First-principles data

| crystal | space group | case | method | remark | result | experiment |
|---|---|---|---|---|---|---|
| Br5 Li2 Mn1 | Cm, No. 8 | tin substitutional on manganese, 1 of 4 replaced | PBEsol | - | substitution energy 0.19 eV | - |
| H2 I1 Li1 Se1 | Pmma, No. 51 | neutral hydrogen vacancy defect, 40 atoms per supercell, pure elements as reference | TM | doubtful: it includes the strain energy of another functional's geometry | defect formation energy 0.98 eV | - |
| Cu2 Ga3 Zr2 | P2_1/m, No. 11 | neutral native gallium interstitial, 28-atom simulation cell | r2SCAN | doubtful: the average over energy may be far from the value at the Fermi level itself, and can even change the other way | density of states within about 0.4 eV of the Fermi level 0.282 states/eV per atom | - |
| L21 TaCo2Al | - | antimony substitutional on cobalt, 1 of 16 replaced | r2SCAN | - | lattice constant a 5.994 Å; mean distance from the doped site to its 8 nearest neighbours 2.738 Å; change in volume per atom 3.688 % | - |
| P1 Te1 U1 (100) | I4/mmm, No. 139 | slab thickness = 8.0 Å | MS-B86bl | - | computed band gap 0.00 eV | - |
| In1 Mn1 Sc1 Se3 (110) | Cmcm, No. 63 | slab thickness = 7.4 Å | PBEsol | not the ground state | work function 4.68 eV | - |
| BiTeCl | P63mc | - | rev-vdW-DF2 | - | mean electron mass 0.19 electron masses | BiTeCl (P63mc): electron mass = 0.2 m_e (doped, in the basal plane, Shubnikov-de Haas oscillations) |
| Co2 Ga2 Ir1 Mn2 Ni1 | P-4m2, No. 115 | copper substitutional on cobalt (site 1 of 2), 1 of 8 replaced | r2SCAN | - | lattice constant a 4.138 Å; lattice constant c 5.828 Å; mean distance from the doped site to its 8 nearest neighbours 2.531 Å; change in volume per atom 0.959 % | - |
| Ga1 Ir3 Y2 | P6_3/mmc, No. 194 | - | PET-MAD-S 1.6 (machine-learned potential) | - | energy of formation -0.91 eV per atom | - |
| Ba1 Ni2 Si1 (10-10) | R-3m, No. 166 | slab thickness = 11.6 Å | PBEsol | - | density of states within about 0.2 eV of the Fermi level 0.713 states/eV per atom | - |
| Ag1 Ba4 Li3 Pd4 Zn4 | R3m, No. 160 | - | HSE06 | - | density of states within about 0.4 eV of the Fermi level 0.440 states/eV per atom; energy of mixing from BaPdAgZn and BaPdLiZn in the R3m structure -5.077 meV/atom | - |
| Au2 In1 Zn2 | P4/mbm, No. 127 | - | PET-OMat-S (machine-learned potential) | - | elastic constant C44 22.82 GPa; Poisson's ratio (Hill average) 0.404; longitudinal speed of sound in a polycrystal 3.007 km/s; transverse speed of sound in a polycrystal 1.209 km/s; elastic Debye temperature 153.8 K | - |
| MgY2Se3 | I4/mmm | - | LDA | doubtful: it includes the strain energy of another functional's geometry | energy of formation -1.67 eV per atom | - |
| Ca3 La1 O12 Ti4 | Pm, No. 6 | scandium substitutional on titanium (site 2 of 2), 1 of 8 replaced | r2SCAN | - | substitution energy -1.08 eV | - |
| TlSe-type thallium monosulfide | - | - | LDA | - | volume 24.0 Å³ per atom | volume = 25.76 Å³/atom (diffraction) |
| Mn1 Pt8 | I4/mmm, No. 139 | neutral platinum vacancy defect (next to 1 Mn and 11 Pt), supercell size: 27 atoms, chemical potential limit: Pt-rich | MACE-MPA-0 (machine-learned potential) | - | defect formation energy 1.32 eV | - |
| Mg1 Ni2 O4 | Cmcm, No. 63 | tin substitutional on nickel, 1 of 12 replaced | HSE06 | - | density of states within about 0.4 eV of the Fermi level 0.033 states/eV per atom; spin polarisation near the Fermi level 99.99 %; net spin moment of the cell 12 μB; largest spin moment on one atom 1.587 μB | - |
| LaAgCuGe2 | I-4m2 | - | r2SCAN+D3(BJ)-ATM+SOC | - | computed band gap 0.00 eV | - |
| B1 Y1 (100) | Cmcm, No. 63 | slab thickness = 8.8 Å | HSE06 | doubtful: it includes the strain energy of another functional's geometry | surface energy 1.73 J/m² | - |
| MgVO3 | Cmcm | Nb substituting for Mg, 1 in 6 | HSE06 | doubtful | computed widest gap near the Fermi level 1.241 eV | - |
| Ag2 Ba1 Ge1 Se4 | I222, No. 23 | gallium substitutional on germanium, 1 of 4 replaced | HSE06 | - | substitution energy -0.32 eV | - |
| Ti2ZnN | P63/mmc | - | HSE06 | - | density of states within about 0.4 eV of the Fermi level 0.353 states/eV per atom | - |
| In1 Pd7 | - | (100) thin film, ca. 8 Å thick, outermost indium exchanged for cadmium | r2SCAN | - | work function 4.93 eV | - |
| marcasite-type nickel diselenide (001) | - | slab thickness = 7.3 Å | r2SCAN | - | mean distance to the nearest neighbour 2.316 Å; distance between the film's outermost nuclei 5.530 Å; shortest distance between two atoms 2.249 Å | - |